Simulation summary

Br3 Cs1 Cu2 (Cmcm, no. 63), at p = 2 GPa | HSEsol | theoretical band gap 3.1 eV [experiment: Br3 Cs1 Cu2 (Cmcm) at ambient pressure: optical gap = 3.89 eV (powder, photoluminescence excitation peak at room temperature)]
Br1 Rb1 (Fm-3m, no. 225), with the lattice vectors of KBr | GW (G₀W₀@PBE) | theoretical band gap 6.9 eV [experiment: unstrained Br1 Rb1 (rocksalt, Fm-3m): band gap = 7.4 eV]